Benchmark for (NH4)2HPO4 (P21/c)

Volume: calculated: r2SCAN+rVV10 8.07 Å³/atom | measured: 8.52 Å³/atom (diffraction)
Formation energy: calculated: r2SCAN+rVV10 -1.097 eV/atom | measured: -1566.9 kJ/mol, or -1.015 eV/atom (formation enthalpy, 298 K); -1574 kJ/mol, or -1.02 eV/atom (formation enthalpy, monoclinic, 298 K); -376.12 kcal/mol, or -1.0194 eV/atom (formation enthalpy, 298 K)
Density: calculated: r2SCAN+rVV10 1.7 g/cm³ | measured: 1.619 g/cm³ (monoclinic); 1.62 g/cm³ (288 to 298 K)